InBAl2P4 (Pmm2)
functional: GFN1-xTB (tight binding)
atomic volume: 19.9 Å³/atom

Pb2ZnF6 (I4/mmm), at 7.5 GPa
functional: rVV10
conduction-band effective mass: 0.87 m_0

ordered W0.5Mo0.5SeTe (Pm)
functional: PBE+D3(BJ)
length of lattice vector a: 6.123 Å
lattice parameter b: 3.375 Å
c-axis length: 12.91 Å
calculated density: 8.625 g/cm3
average nearest-neighbour interatomic distance: 2.612 Å
∠(a, c) of the conventional cell: 90.12 deg

Ga8P7As (F-43m), +1.5% biaxial strain in the (111) plane
functional: GFN1-xTB (tight binding)
atomic volume: 23.2 Å³/atom

TaAsCl, 2D slab, +0.8% uniaxial strain along a shortest lattice vector
functional: PBE
remark: doubtful: the cells may differ in a second way, such as a distortion that only some of them made, so their differences needn't come from the stated change; without LO-TO splitting
highest Γ-point phonon frequency: 305 cm⁻¹

α-PbO2-type germanium(IV) oxide
functional: SevenNet-0 (machine-learned potential)
atomic volume: 9.5 Å³/atom
experiment: GeO2 (P42/mnm): volume 9.22 Å³/atom (diffraction)

IrCoAl2 (P4/mmm)
functional: MACE-MPA-0 (machine-learned potential)
atomic volume: 12.7 Å³/atom

YbTiWO6 (P4mm), on the lattice of YbSnWO6
functional: PBEsol
average nearest-neighbour interatomic distance: 1.944 Å
average distance from the Ti site to its 5 nearest neighbors: 1.950 Å